{"compound": "SnSiO4", "space_group": "No. 31", "system": "(100) surface, 6.0 Å thick film", "method": "GGA-PBE", "E_vac − E_CBM [eV]": 6.2}
{"compound": "epsilon-InSe", "space_group": "P-6m2", "system": "sheet, 1 layer", "method": "PBE+D3(BJ)", "E_vac − E_CBM [eV]": 4.4, "experiment": "InSe (layered, R3m): electron affinity 4.45 eV (few layers)"}
{"compound": "Sc3AlN4", "space_group": "No. 12", "system": "(010) surface, 4.7 Å thick film", "method": "r²SCAN", "E_vac − E_CBM [eV]": 3.0}
{"compound": "SnS2", "system": "sheet", "method": "HSE06", "E_vac − E_CBM [eV]": 4.9}
{"compound": "Si3H", "system": "freestanding sheet, outermost H replaced by Br", "method": "GGA-PBEsol", "E_vac − E_CBM [eV]": 4.5}
{"compound": "SnGeBi4Te8", "space_group": "No. 12", "system": "freestanding sheet, layer count 2", "method": "rev-vdW-DF2", "E_vac − E_CBM [eV]": 4.5}
{"compound": "TiAsCl", "space_group": "P3m1", "system": "sheet, 1 layer", "method": "PBE+D3(BJ)", "remark": "doubtful", "E_vac − E_CBM [eV]": 4.5}
{"compound": "WSSe", "space_group": "R3m", "system": "sheet, 2 layers", "method": "PBE+D3(BJ)", "remark": "doubtful", "E_vac − E_CBM [eV]": 4.5}
{"compound": "BN", "system": "freestanding sheet", "method": "HSE06@PBE", "E_vac − E_CBM [eV]": 1.0}
{"compound": "ScSb3SeTe5", "system": "freestanding sheet", "method": "GGA-PBE", "remark": "doubtful", "E_vac − E_CBM [eV]": 4.1}
{"compound": "HfZrS4", "space_group": "C2/m", "system": "sheet, 1 layer", "method": "PBE+D3(BJ)", "E_vac − E_CBM [eV]": 5.3}
{"compound": "InN", "space_group": "No. 216", "system": "(110) surface, 14.1 Å thick film", "method": "GGA-PBE", "E_vac − E_CBM [eV]": 4.8, "experiment": "InN (P63mc): electron affinity 5.8 eV (approximate)"}
{"compound": "Hf2ZrSeS5", "system": "freestanding sheet", "method": "HSE06", "E_vac − E_CBM [eV]": 4.9}
{"compound": "Ca2NH", "space_group": "No. 164", "system": "(10-10) surface, 9.0 Å thick film", "method": "LDA", "E_vac − E_CBM [eV]": 1.5}
{"compound": "GaAlP2", "space_group": "No. 26", "system": "(010) surface, 6.7 Å thick film", "method": "HSE06@PBE", "E_vac − E_CBM [eV]": 3.7}
{"compound": "PbAs2O6", "space_group": "No. 162", "system": "(11-20) surface, 5.0 Å thick film", "method": "GGA-PBEsol", "E_vac − E_CBM [eV]": 3.6}
{"compound": "NaBiSSe", "space_group": "R3m", "system": "(11-20) surface, 6.1 Å film", "method": "GGA-PBEsol", "E_vac − E_CBM [eV]": 4.0}
{"compound": "RbAsF6", "space_group": "R-3", "system": "(11-20) surface, 3.9 Å film", "method": "RPBE", "E_vac − E_CBM [eV]": 3.6}
{"compound": "GeSe2", "space_group": "No. 43", "system": "(010) surface, 10.1 Å thick film", "method": "PW91", "E_vac − E_CBM [eV]": 4.8}
{"compound": "AlBN2", "system": "slab cut parallel to the (11-20) plane, ~9 Å thick ({110} of the parent cubic lattice), outermost N replaced by As", "method": "HSE06@PBE", "E_vac − E_CBM [eV]": 3.4}
{"compound": "BiSbI6", "space_group": "No. 149", "system": "freestanding sheet, layer count 2", "method": "PBE+D3(BJ)", "E_vac − E_CBM [eV]": 4.0}
{"compound": "In3Ga3Se4Te2", "space_group": "No. 8", "system": "freestanding sheet, layer count 2", "method": "PBE+D3(BJ)", "remark": "doubtful", "E_vac − E_CBM [eV]": 4.2}
{"compound": "tetragonal Cu2S", "system": "(001) surface, 10.4 Å thick film", "method": "HSE06", "E_vac − E_CBM [eV]": 3.1, "experiment": "Cu2S (phase not stated): electron affinity 4.3 eV"}
{"compound": "zinc blende CdTe", "system": "(110) surface, 9.2 Å thick film", "method": "revPBE", "E_vac − E_CBM [eV]": 3.4, "experiment": "CdTe (F-43m): electron affinity 4.28 eV"}